First-principles data

SrOsSi (space group P4/nmm) by r2SCAN+rVV10 -> V/N 23.1 A^3/atom
Lu2Sc2C3 (space group I213) by r2SCAN+rVV10 -> V/N 14.5 A^3/atom
Ag2RaGeS4 (space group I222) by r2SCAN meta-GGA -> V/N 24.9 A^3/atom
CaBaSi (space group P-62m) by r2SCAN+rVV10 -> V/N 32.7 A^3/atom
CuCsSiTe2S (space group C2221) by GGA-PBEsol -> V/N 30.5 A^3/atom
CuNi2Si (space group Fm-3m) by r2SCAN meta-GGA -> V/N 10.7 A^3/atom
hcp Cd (space group P63/mmc), spin-restricted by r2SCAN meta-GGA -> V/N 22.1 A^3/atom; vs lab value: Cd (P63/mmc): volume = 21.59 Å³/atom (diffraction)
VAlY2O6 (space group P21/c) by r2SCAN meta-GGA -> V/N 10.7 A^3/atom
HgMg3O2F4 (space group C2/m) by r2SCAN meta-GGA -> V/N 14.5 A^3/atom
Sn2InCuPd2Hf3 (space group P3m1) by r2SCAN meta-GGA -> V/N 20.6 A^3/atom
Mg4Y4Nd8O20BrCl3 (space group P1) by r2SCAN+rVV10 -> V/N 14.8 A^3/atom
CsSc6Te8 (space group P2/m) by r2SCAN meta-GGA -> V/N 32.8 A^3/atom